rock-salt vanadium mononitride (at 16 GPa) was studied in PBEsol+DMFT, where its largest persistent d-electron local moment in the paramagnet equals 0.315 Bohr magnetons, its largest instantaneous d-shell magnetic moment equals 1.749 Bohr magnetons and its m*/m_band equals 1.473. RhSeBr (P3m1) (on the lattice of RhTeBr) was studied in r2SCAN+rVV10, where its elastic stiffness constant C33 equals 3.95 GPa, its elastic stiffness constant C44 equals 5.09 GPa and its polycrystalline Poisson's ratio ν (Hill average) equals 0.137. YLuK2F8 (P4/mmm, No. 123) was studied in SevenNet-0 (machine-learned potential), where its lowest zone-center optical phonon frequency (negative if imaginary) equals 28.94 cm-1. VRh (P4/mmm) was studied in HSE06 hybrid DFT, where its average DOS within approximately ±0.2 eV of the Fermi level equals 0.795 states/eV per atom, its ⟨vF⟩ equals 5.831 10⁵ m/s, its shear modulus (VRH average) equals 96.84 GPa, its Young's modulus E in the Hill approximation equals 259.2 GPa, its elastic stiffness constant C11 equals 441.3 GPa and its elastic stiffness constant C12 equals 167.3 GPa. Within HSE06 hybrid DFT, FePt6Pd (Pmm2) (on the lattice of FeCo6Pd) is found to have an average DOS within approximately ±0.2 eV of the Fermi level of 0.571 states/eV per atom, a near-EF spin polarization of -20.56 % and a largest local spin magnetic moment μ_spin of 3.331 Bohr magnetons. Ga7NAs6 (R3m, No. 160) was studied in PET-OMat-S (machine-learned potential), where its shear modulus (VRH average) equals 28.99 GPa, its Young's modulus E in the Hill approximation equals 75.33 GPa, its elastic stiffness constant C11 equals 95.76 GPa, its elastic stiffness constant C12 equals 55.50 GPa, its elastic stiffness constant C13 equals 30.34 GPa and its elastic stiffness constant C33 equals 139.7 GPa. Within r2SCAN meta-GGA, PdAuSn4 (P4/mmm, No. 123) is found to have an average DOS within approximately ±0.2 eV of the Fermi level of 0.373 states/eV per atom. MgCoSn (P4/nmm, No. 129) was studied in PET-OMat-S (machine-learned potential) (remark: without LO-TO splitting), where its ω_max(Γ) equals 259 cm-1. Pb2OF2 (P42/nmc) (on the lattice of Sn2OF2) was studied in DFT-LDA, where its electron effective mass equals 0.44 mₑ. Pb5Se6 (C2/m) was studied in MACE-MPA-0 (machine-learned potential), where its V/N equals 30.6 Å³ per atom. LaOs2Cd2C (P4/mmm, No. 123) was studied in DFT (PBEsol), where its V/N equals 17.7 Å³ per atom. Within BEEF-vdW, MoCrPt6 (P4/mmm, No. 123) ((100) in-plane biaxial strain of +2%) is found to have a net spin moment of 0.54 μB/atom. Cd4SnTe5 (Imm2, No. 44) was studied in DFT (PBEsol), where its heat of formation equals -0.27 eV atom⁻¹. Fe6CoMn2Ni3 (P4mm, No. 99) was studied in MGGAC, where its average DOS within approximately ±0.4 eV of the Fermi level equals 0.669 states/eV per atom, its near-EF spin polarization equals -31.70 % and its largest local spin magnetic moment μ_spin equals 3.148 Bohr magnetons. A two-dimensional (2D) nanosheet of cobalt diiodide (CoI2) (at the lattice parameters of CdI2) was studied in MS2, where its conduction band minimum below the vacuum level equals 4.98 eV. Within r2SCAN+D3(BJ), CsClF6 (R-3) (remark: doubtful: it includes the strain energy of another functional's geometry) is found to have a heat of formation of -1.30 eV atom⁻¹. Within BEEF-vdW, Co4Pd3Ni3 (P3m1, No. 156) (uniaxial strain ε = +1% along [11-20]) is found to have an average DOS within approximately ±0.2 eV of the Fermi level of 1.157 states/eV per atom, a near-EF spin polarization of -71.41 % and a largest local spin magnetic moment μ_spin of 1.851 Bohr magnetons. Within DFT (PBEsol), MgPt4Ag (F-43m, No. 216) is found to have a heat of formation of -0.26 eV atom⁻¹. Within TASK, Pd4AgAuSn2 (P4/nmm) is found to have an average DOS within approximately ±0.4 eV of the Fermi level of 0.360 states/eV per atom. Within r2SCAN meta-GGA, AuSi (P6_3/mmc, No. 194) is found to have an average DOS within approximately ±0.2 eV of the Fermi level of 0.365 states/eV per atom, a ⟨vF⟩ of 8.957 10⁵ m/s, a shear modulus (VRH average) of 20.25 GPa, a Young's modulus E in the Hill approximation of 57.45 GPa, an elastic stiffness constant C11 of 149.7 GPa and an elastic stiffness constant C12 of 108.6 GPa. Within rev-vdW-DF2, WV2S2Se4 (P3m1, No. 156) is found to have a net spin moment of 0.19 μB/atom. barium monogermanide (BaGe) (P-1, No. 2) was studied in HSE06 hybrid DFT, where its V/N equals 31.3 Å³ per atom. Experimentally, BaGe (Cmcm) has a volume of 32.45 Å³/atom (diffraction). SrNbAsO2 (P4/mmm, No. 123) was studied in r2SCAN meta-GGA, where its average DOS within approximately ±0.2 eV of the Fermi level equals 0.077 states/eV per atom. Within r2SCAN meta-GGA, ZrV2 (P6/mmm, No. 191) is found to have a V/N of 16.8 Å³ per atom. Experimentally, ZrV2 (Fd-3m) has a volume of 17.01 Å³/atom (diffraction).